{"formula": "β-diniobium nitride", "measured": "formation enthalpy = -255.6 kJ/mol (298.15 K, combustion bomb calorimetry)", "xc": "optB88-vdW", "remark": "doubtful: it includes the strain energy of another functional's geometry", "formation energy from the elements [eV atom⁻¹]": -1.05}
{"formula": "Ga4Al3P7", "sg": "R3m", "xc": "HSEsol", "computed min. direct gap [eV]": 2.671}